Calculated properties

Al2Rh (Cmcm); LDA (VWN); electronic density of states near the Fermi level (within about 0.2 eV) 0.276 states/eV per atom
Sc6CoNi3Zn2 (I4mm), +0.8% biaxial strain in the (001) plane; r2SCAN; electronic density of states near the Fermi level (within about 0.4 eV) 0.640 states/eV per atom; strain energy 1.205 meV atom⁻¹; mean biaxial stress (tension positive) 1.520 GPa
SnCdAg2Se2Te2 (Fmm2); r2SCAN; volume 30.9 Å³ per atom
MoTaN (P4/nmm); LDA; volume 11.9 Å³ per atom; vs expt.: volume = 12.34 Å³/atom (diffraction)
Li2CsF3 (I4/mmm); PET-MAD-S 1.6+D3(BJ) (machine-learned potential); volume 13.2 Å³ per atom
RhPt2Sn (P4/mmm), -1.2% uniaxial strain along [110]; r2SCAN+SOC; volume 15.7 Å³ per atom
MgTeO4 (I-4), on the lattice of MgSeO4; HSE06 (remark: without LO-TO splitting); highest optical phonon frequency at Γ 880 cm^-1
SnCdCa2N (P4/mmm); MACE-MPA-0 (machine-learned potential); elastic modulus C44 40.49 GPa; isotropic Poisson ratio (VRH) 0.277; aggregate compressional wave velocity V_P 4.356 km s⁻¹; polycrystalline shear wave velocity 2.419 km s⁻¹; Debye temperature from elastic constants 285.5 K
NiWTi2 (Fm-3m); r2SCAN+rVV10; volume 14.5 Å³ per atom
Al3InLa (I4mm); LDA; heat of formation -0.33 eV atom⁻¹
Ga5AuTe8 (P-42m); PBEsol; heat of formation -0.25 eV atom⁻¹
manganese orthovanadate (Mn3V2O8) (P-1); PBEsol; G_Hill 23.75 GPa; Hill Young's modulus E_H 63.32 GPa; max. atomic spin moment m_s 3.975 μB; isotropic Poisson ratio (VRH) 0.333; aggregate compressional wave velocity V_P 4.876 km s⁻¹; polycrystalline shear wave velocity 2.438 km s⁻¹; vs expt.: Mn3V2O8 (Cmce): ordered moment = 4 μB (for Mn, 3.04 K, neutron powder diffraction)